First-principles data

1. Cs2TlNiF6 (Fm-3m): HSE06 hybrid DFT maximum site-projected spin moment 1.574 μB
2. FeNi2Ge (P4/mmm), ε_biax = -2% in the (001) plane: DFT (PBEsol) (remark: not the ground state) volume 10.9 Å^3/atom
3. MgTi4O8 (R-3m), ε_biax = +1% in the (0001) plane: DFT (PBEsol) unit-cell parameter a 6.014 angstrom, cell length c 13.97 angstrom, calculated density 3.912 g cm⁻³, average nearest-neighbour interatomic distance 2.003 angstrom, minimum first-shell distance around Mg 2.153 angstrom, longest Mg–neighbour distance in the first coordination sphere 2.153 angstrom
4. wurtzite cadmium(II) selenide (P63mc), uniaxial strain ε = +3% along [0001]: HSE06@PBE theoretical Eg^dir 1.324 eV; vs expt.: unstrained CdSe (hexagonal, P63mc): band gap 1.74 eV
5. theta-Al2O3 (C2/m): r2SCAN meta-GGA reciprocal of the direction-averaged inverse hole effective mass 3.760 m_e
6. Cu2ZnHfSe4 (I-4): MACE-MPA-0 (machine-learned potential) arithmetic mean of the Voigt and Reuss shear moduli 15.64 GPa, Young's modulus (Voigt–Reuss–Hill average) 42.99 GPa, C11 74.64 GPa, C12 48.96 GPa, C13 49.05 GPa, C33 70.52 GPa
7. WC-type vanadium(III) nitride: DFT (PBEsol) volume 8.4 Å^3/atom; vs expt.: VN (Fm-3m): volume 8.77 Å³/atom (diffraction)
8. Bi4AsO4I (C2/m): DFT (PBEsol) (remark: without LO-TO splitting) top zone-centre optical mode 458 cm-1
9. Ba3Y2S6 (I4/mmm), +2.25% [100]/[001] shear strain: DFT (PBEsol) theoretical Eg^dir 1.541 eV
10. Sc4Al3N7 (R-3m), ε_biax = -1% in the (0001) plane: r2SCAN meta-GGA unit-cell parameter a 3.027 angstrom, cell length c 52.48 angstrom, calculated density 4.292 g cm⁻³, average nearest-neighbour interatomic distance 2.131 angstrom, minimum first-shell distance around Al 2.077 angstrom, longest Al–neighbour distance in the first coordination sphere 2.097 angstrom
11. Pt2Al3 (P-3m1): rVV10 volume 16.6 Å^3/atom
12. Co3Sn3Si (Cm): r2SCAN meta-GGA theoretical band gap 0.00 eV
13. Fe3ScC (Pm-3m), on the lattice of Fe3AlC: MACE-MPA-0 (machine-learned potential) arithmetic mean of the Voigt and Reuss shear moduli 74.77 GPa, Young's modulus (Voigt–Reuss–Hill average) 202.3 GPa, C11 393.6 GPa, C12 148.0 GPa, C44 53.00 GPa, ν_VRH 0.353
14. YSc2N3 (P-3m1), -0.8% uniaxial strain along [1-100]: PET-OMAD-S+D3(BJ) (machine-learned potential) strain energy 0.850 meV per atom, uniaxial stress (tension positive) -2.917 GPa
15. HfWO5 (Pmc21): r2SCAN meta-GGA theoretical Eg^dir 2.797 eV
16. InGa2AlSb4 (Cm), uniaxial strain ε = +1% along [100]: DFT (PBE) longest Al–neighbour distance in the first coordination sphere 2.728 angstrom, average transverse strain -0.204 %